Simulation summary

Calculations on B20 RuGe ((111) in-plane biaxial strain of +2.25%) with HSE06 hybrid DFT yield an average volume per atom of 14.5 Å³/atom.
With SCAN+rVV10, we obtain for bismuth oxide (R-3c) an average volume per atom of 15.8 Å³/atom. As measured, Bi2O3 (P-421c) has a volume of 16.91 Å³/atom (diffraction).
Calculations on Rb2PdTe2 (Immm) with PET-OMat-S (machine-learned potential) yield an average volume per atom of 36.3 Å³/atom.
With DFT (PBEsol), we obtain for PdNi2InSb (P3m1) an average volume per atom of 16.1 Å³/atom.
With r2SCAN meta-GGA, we obtain for the nickel platinum fluoride NiPtF6 (R-3) an average volume per atom of 11.9 Å³/atom. Measurements on it find a volume of 12.00 Å³/atom (diffraction).
Calculations on WPtAu intermetallic (I4mm) with HSEsol yield an average volume per atom of 15.5 Å³/atom.
With GFN1-xTB (tight binding), we obtain for As2 In4 P1 Sb1 (P-42m) an average volume per atom of 29.2 Å³/atom.
With DFT (PBEsol), we obtain for dihafnium sulfide (P6_3/mmc) an average volume per atom of 18.8 Å³/atom.
With r²SCAN+D3(BJ), we obtain for magnesium bromide (P6_3mc) an average volume per atom of 26.4 Å³/atom.
Calculations on ZrPd4Pt4 intermetallic (Cm) with EAM (force field) yield an average volume per atom of 15.7 Å³/atom.
With B3LYP, we obtain for Al1 As3 Ga3 N1 (Pm) ((001) in-plane biaxial strain of +1%) an average volume per atom of 20.3 Å³/atom.
With HSE06 hybrid DFT, we obtain for rubidium hexafluoroiridate(V) (R-3m) an average volume per atom of 17.6 Å³/atom.
Calculations on Ru2Rh4In5Ga (I4mm) (+2% uniaxial strain along [110]) with r²SCAN+rVV10 yield an average volume per atom of 15.9 Å³/atom.
Calculations on tetragonal silver gallium sulfide (uniaxial strain ε = -1.5% along [001]) with PET-MAD-S 1.6 (machine-learned potential) yield an average volume per atom of 21.5 Å³/atom. In the lab, unstrained AgGaS2 (I-42d) shows a volume of 21.15 Å³/atom (diffraction).
With CHGNet 0.3.0 (machine-learned potential), we obtain for Mn2CoIn (F-43m) (-1.5% biaxial strain in the (111) plane) (remark: not the ground state) an average volume per atom of 14.1 Å³/atom.
With r2SCAN meta-GGA, we obtain for TlHBr2 (I4/mcm) an average volume per atom of 28.1 Å³/atom.